Simulation summary

Formula, Symmetry, System, lab value, Method, Result
TiZrS₄, P2/c, -, -, DFT (PBEsol), average volume per atom 20.9 Å3/atom
In₂NAs, Pmn2₁, +1.2% (001) biaxial strain, -, MACE-MPA-0 (machine-learned potential), average volume per atom 22.0 Å3/atom
yttrium orthotantalate (YTaO₄), P4̄m2, -, YTaO4 (P2/c): volume = 12.25 Å³/atom (diffraction), PW91, average volume per atom 11.7 Å3/atom
MoWN₂, P3m1, +1.5% (112̄0) biaxial strain, -, DFT (PBE), perpendicular strain ε_⊥ along the (112̄0) normal -1.905 %